Ni3Co4Fe7 (No. 123), at 16 GPa | PBEsol | DOS within ~0.4 eV of E_F 1.068 states/eV per atom | spin polarization around the Fermi energy -62.89 % | largest on-site spin moment 2.622 μB
ZnCd2Cl6, sheet, +1.2% biaxial strain in its plane | HSE06 | calculated lowest direct band-gap energy E_dir 5.792 eV
Hg2TeS (No. 115) | PBE (remark: without LO-TO splitting) | ω_max(Γ) 196 1/cm
SnZrPb2O6 (No. 25) | mBJ | hole eff. mass (directional harmonic avg.) 1.058 m0
IrO2 (P42/mnm) | PBE | DOS within ~0.2 eV of E_F 0.474 states/eV per atom
TiLi8O6 (No. 185), on the lattice of Li8SiO6 | PBEsol | ⟨d_NN⟩ 1.871 Å | mean Ti-site bond distance (CN = 4) 1.805 Å
CoPdGe (No. 194) | PBEsol (remark: not the ground state) | volume 13.2 Å³/atom
Ge2SSe (No. 166), at 0.5 GPa | PET-OMat-S (machine-learned potential) | volume 21.2 Å³/atom
CrNi3Na3O8 (No. 166) | PBE+U | ΔE_f -1.49 eV per atom
Ca3CSe (Pm-3m) | PET-OMat-S (machine-learned potential) (remark: without LO-TO splitting) | ω_max(Γ) 374 1/cm
AlPdMg2 (No. 216) | PBEsol | elastic modulus C44 64.96 GPa | polarization-averaged intraband plasma energy 6.656 eV | ρ_0λ averaged over transport directions 11.81 10⁻¹⁶ Ω m² | ν_VRH 0.354
SnIn2Cu2Sb (No. 115) | PBEsol | lattice parameter a 4.500 Å | c-axis length 6.314 Å | density 7.755 g/cm^3 | ⟨d_NN⟩ 2.747 Å | min. In–1NN distance 2.753 Å | distance from indium to the furthest atom in its first coordination sphere 2.753 Å
Ti2ZrN3 (No. 71), -1% uniaxial strain along [010] | PBE | calculated energy band gap 0.00 eV
GaYN2 (No. 8) | MACE-MPA-0 (machine-learned potential) | volume 14.8 Å³/atom
titania (No. 181), -1% biaxial strain in the (0001) plane | LDA | volume 19.0 Å³/atom [expt.: unstrained TiO2 (P42/mnm): volume 10.41 Å³/atom (diffraction)]
HfTi7Si8 (Pmmm), -1.6% uniaxial strain along [010] | PBEsol | distance from silicon to the furthest atom in its first coordination sphere 2.912 Å | average Poisson strain 0.650 %
Nb2LiKO6 (No. 160), R3m order with 70% unlike pairs | PBE | ΔE_f -2.31 eV per atom
TiTa2Nb2N5 (C2/m) | PBE | lattice parameter a 9.873 Å | cell length b 4.352 Å | c-axis length 6.939 Å | density 10.41 g/cm^3 | ⟨d_NN⟩ 2.146 Å | conventional unit cell angle β 134.6 °
rock-salt lutetium bismuthide (No. 225), -0.8% uniaxial strain along [111] | WC | volume 28.9 Å³/atom
WSSe, sheet, +0.8% biaxial strain in its plane | r2SCAN | calculated energy band gap 1.60 eV
orthorhombic tridymite (silicon dioxide) (No. 20), +1.6% uniaxial strain along [100] | r2SCAN | volume 15.2 Å³/atom [expt.: unstrained SiO2 (C2221): volume 15.08 Å³/atom (diffraction)]
VCoRuSi6 (No. 156) | PBE | volume 14.4 Å³/atom
AlInO3 (No. 167) | PBE+D3(BJ) | ΔE_f -2.31 eV per atom
PdZrSe4 (No. 10), +2.4% uniaxial strain along [001], other dimensions held | rev-vdW-DF2 | ⟨d_NN⟩ 2.602 Å | min. Se–1NN distance 2.560 Å | distance from selenium to the furthest atom in its first coordination sphere 2.700 Å